First-principles data

When Li4Ta7PoO22 (space group R-3) is calculated with G0W0 from r2SCAN (with r2SCAN's spin-orbit coupling added), the calculated least direct gap by G0W0 with spin-orbit coupling is 2.50 eV and the calculated excess of the least direct gap over the band gap by G0W0 with spin-orbit coupling is 0.22 eV.

We ran r2SCAN+rVV10 on RbYTe4 (space group P4/nbm) and found that its formation energy is -1.1 eV/atom.

When the (001) surface plane of Ag3Sb (space group Pmmn) (slab: large) is calculated with r²SCAN, the adsorption energy of S by r2SCAN is -0.26 eV.

We ran r²SCAN on TaWSi (space group Fmmm) and found that its formation energy is -0.4 eV/atom.

In the lab, MoSeS (Janus 1H monolayer, P3m1) shows an optical gap of 1.75 eV (monolayer, 77 K, photoluminescence). When molybdenum sulfoselenide (MoSeS) (space group P-3m1) is calculated with HSE, the calculated band gap is 1.3 eV.

We ran r²SCAN on Sc6MoO12 (space group R-3) and found that its density is 4.31 g/cm³, its energy above competing phases is 9 meV/atom and its cohesive energy is 6.86 eV/atom.

We ran r²SCAN on the (10-13) surface plane of Zr9O2N4 (space group P-3c1) and found that its work function is 2.8 eV.

We ran r²SCAN on the (131) surface of NbNiB (space group Cmcm) (no spin) and found that its work function is 4.0 eV.

When the (001) surface of Hf2ZrN4 (space group Cmcm) is calculated with r²SCAN, the ionization energy is 5.5 eV.

When Na2Si6O13 (space group Aea2) is calculated with r²SCAN, the shear modulus is 29 GPa and the Young's modulus is 73 GPa.

When K2BeSiS4 (space group C2/c) is calculated with r²SCAN, the net magnetic moment is 0.0 μB/atom.

We ran r2SCAN+U with the RPA's correction on V_O⁰ in orthorhombic perovskite lanthanum gallium oxide and found that its energy of a vacancy of the most electronegative element with the RPA's correction is 5.90 eV.

As measured, Sr4PtO6 (R-3c) has a volume of 14.81 Å³/atom (diffraction). We ran r²SCAN on Sr4PtO6 (space group R-3c) and found that its volume is 15 Å³/atom.

We ran HSE on TiSnO4 (space group Cmmm) and found that its formation energy is -2.4 eV/atom.

We ran r2SCAN+U on NiCo3O4 (space group Pm-3m) and found that its density is 6.51 g/cm³.

We ran r²SCAN on Ga2IrO6 (space group Pnnm) and found that its volume is 11 Å³/atom.